Computed values

r2SCAN meta-GGA predicts that L12 NbIr₃ has an electronic DOS in a window of about ±0.2 eV centered on the Fermi energy of 0.344 states/eV per atom, a Fermi-surface average of v_F of 6.562 10⁵ m/s, a Hill-averaged shear modulus G_H of 219.4 GPa, a Young's modulus E in the Hill approximation of 541.3 GPa, an elastic stiffness coefficient c11 of 560.3 GPa and an elastic stiffness coefficient c12 of 227.7 GPa. r2SCAN meta-GGA predicts that trigonal ordered Si₀.₅Ge₀.₅ (P3̄m1) (+2.4% uniaxial strain along [0001]) has a mean transverse strain ε_trans of -0.283 %. Measurements on LiI (Fm-3m) find a static permittivity of 16.85. DFT-LDA predicts that cubic lithium iodide has an ε_s of 13.1. DFT-LDA predicts that Be2ZnCu3 (P-3m1) has an electronic DOS in a window of about ±0.4 eV centered on the Fermi energy of 0.229 states/eV per atom and an enthalpy of mixing ΔH_mix from the Pm3̄m end members BeCu and ZnCu of 47.37 meV atom⁻¹. PET-MAD-S 1.6 (machine-learned potential) predicts that hexagonal ordered Si₀.₅Sn₀.₅ (P6̄m2) has a mean atomic volume of 27.3 Å³ per atom. PET-OMAD-S (machine-learned potential) predicts that tetragonal SrCu₂Si₂ (I4/mmm) (remark: without LO-TO splitting) has a highest Γ-point phonon frequency of 347 cm^-1. GGA-PBEsol gives trigonal InSbNAs (P3m1) a lowest ω_opt(Γ) (< 0 if imaginary) of 68.48 cm^-1. GGA-PBE predicts that B1 lanthanum monosulfide (-2.4% biaxial strain in the (001) plane, other dimensions held) has a bulk resistivity × MFP, basal plane of 10.76 10⁻¹⁶ Ω m², a ρ_0λ along c of 11.59 10⁻¹⁶ Ω m², an elastic strain energy of 22.44 meV atom⁻¹ and an avg. in-plane stress (+ = tension) of -6.190 GPa. PBE+SOC gives cubic trivanadium silicide (on the lattice of V3Ge) an electronic DOS in a window of about ±0.2 eV centered on the Fermi energy of 1.530 states/eV per atom. DFT-LDA predicts that cubic LiAlSi (F4̄3m) has a lowest ω_opt(Γ) (< 0 if imaginary) of 366.3 cm^-1. PBEsol on HSE06 bands + spin-orbit coupling predicts that rhombohedral ordered In₀.₅Al₀.₅N (R3̄m) (-1% biaxial strain in the (0001) plane) has a mean mobility of electrons over crystal directions at 300 K of 948.5 cm² V⁻¹ s⁻¹, a mean μ_e in the strained plane at 300 K of 876.3 cm² V⁻¹ s⁻¹, a cross-plane electron mobility (normal to the strained plane, 300 K) of 1093 cm² V⁻¹ s⁻¹, a p-type carrier mobility at 300 K (orientational average) of 39.82 cm² V⁻¹ s⁻¹, an average μ_h in the strain plane at 300 K of 32.22 cm² V⁻¹ s⁻¹ and a hole mobility perpendicular to the strained plane at 300 K of 55.01 cm² V⁻¹ s⁻¹. GGA-PBEsol gives tetragonal BaCdF₄ (P4/mmm) a conduction-band effective mass of 0.49 m₀. As measured, ZnO (P63mc) at ambient pressure has a C33 of 210.9 GPa (single crystal), a Poisson's ratio of 0.358 (single crystal), a transverse speed of sound of 2.86 km/s (298 K) and a Debye temperature of 414 K (calorimetric, T→0 limit from published cryogenic heat capacities). As measured, ZnO (wurtzite, P63mc) at ambient pressure has a C44 of 42 GPa. As measured, ZnO (zincite, P63mc) at ambient pressure has a longitudinal speed of sound of 6.4 km/s. GGA-PBEsol gives wurtzite zinc oxide (at 12 GPa) an elastic stiffness coefficient c33 of 252.0 GPa, an elastic stiffness coefficient c44 of 25.86 GPa, an isotropic Poisson ratio (VRH) of 0.432, a polycrystalline P-wave velocity of 6.204 km/s, a transverse elastic wave velocity in the polycrystal of 2.151 km/s and a Debye temperature from elastic constants of 327.4 K. GGA-PBEsol predicts that otavite (cadmium carbonate) has an elastic stiffness coefficient c13 of 78.92 GPa, an elastic stiffness coefficient c33 of 101.7 GPa, an elastic stiffness coefficient c44 of 34.93 GPa, an isotropic Poisson ratio (VRH) of 0.347, a polycrystalline P-wave velocity of 5.485 km/s and a transverse elastic wave velocity in the polycrystal of 2.652 km/s. GGA-PBEsol gives cubic K₂Te (potassium telluride) (Fm3̄m) (remark: doubtful) a hole effective mass (harmonic mean over directions) of 7.359 m₀. GGA-PBEsol gives D022 niobium trialuminide an electronic DOS in a window of about ±0.2 eV centered on the Fermi energy of 0.133 states/eV per atom, a Hill-averaged shear modulus G_H of 110.8 GPa, a Young's modulus E in the Hill approximation of 260.5 GPa, an elastic stiffness coefficient c11 of 258.4 GPa, an elastic stiffness coefficient c12 of 101.2 GPa and an elastic stiffness coefficient c13 of 50.42 GPa.